DFT results

Q: What does MACE-MPA-0 (machine-learned potential) give for L12 PtAu3 (Pm-3m) (+0.5% uniaxial strain along [111])?
A: The E_strained − E_unstrained is 0.166 meV atom⁻¹ and the longitudinal stress in uniaxial tension (+) or compression (−) is 0.600 GPa.

Task: estimate the DFT-PBE result for TaVO4 (Cmmm) (ferromagnetic order).
Answer: lattice parameter a 6.617 Å, cell length b 6.742 Å, length of lattice vector c 3.036 Å, density 7.256 g/cm3 and average nearest-neighbor distance ⟨d_NN⟩ 2.003 Å

Q: What does AM05 give for HfTiGe2O8 (Cm)?
A: The theoretical E_g is 2.74 eV.

Task: estimate the DFT-PBEsol result for ThGeO4 (I41/a) (+1.5% biaxial strain in the (001) plane).
Answer: lowest optical phonon frequency at Γ (imaginary shown as negative) 111.9 cm^-1, average high-frequency dielectric constant 4.525, isotropically averaged refractive index n(λ → ∞) 2.127 and n_e − n_o -0.010
As measured, unstrained ThGeO4 (I41/amd) has a refractive index of 1.954 (at 589 nm, along c, polarizing microscope).

Task: estimate the DFT-PBEsol result for HgZnSe2 (R3m).
Answer: V/N 25.5 Å^3/atom

Q: What does SevenNet-l3i5 (machine-learned potential) give for CsCl-type FeSi?
A: The G_VRH is 49.73 GPa, the Young's modulus E in the Hill approximation is 139.1 GPa and the relative total energy (P213 phase taken as zero) is 63.48 meV atom⁻¹.
Experiment gives FeSi (P213) a shear modulus of 116.5 GPa (ultrasonic interferometry with synchrotron X-rays) and a Young's modulus of 312 GPa (polycrystal, 273 K, flexural resonance).

Task: estimate the rev-vdW-DF2 result for TiF2Cl2 (Cmmm) ((010) in-plane biaxial strain of -0.5%) (remark: doubtful).
Answer: effective mass of electrons 1.44 mₑ

Task: estimate the DFT-PBEsol result for MnPd2 (Pnma) ((001) in-plane biaxial strain of +2%).
Answer: lattice parameter a 5.506 Å, cell length b 4.008 Å, length of lattice vector c 7.928 Å, density 10.16 g/cm3, average nearest-neighbor distance ⟨d_NN⟩ 2.620 Å and shortest bond length from Mn to its first coordination sphere 2.619 Å

Q: What does DFT-PBE give for HfZr3Si4 (Pmm2)?
A: The ΔE_f is -0.54 eV atom⁻¹.

Q: What does DFT-PBEsol give for Co5Ni3SiGe3 (P3m1) (under 12 GPa)?
A: The density of electronic states g(E) within roughly 0.4 eV on either side of the Fermi level is 0.788 states/eV per atom, the spin polarization P close to the Fermi level is -6.24 % and the largest atomic spin magnetic moment is 0.284 μ_B.

Task: estimate the DFT-PBEsol result for Li3Ag2F5 (Immm) ((001) in-plane biaxial strain of +0.8%).
Answer: V/N 10.6 Å^3/atom

Q: What does DFT-PBEsol give for Zr2TiC (P6_3/mmc)?
A: The V/N is 16.9 Å^3/atom.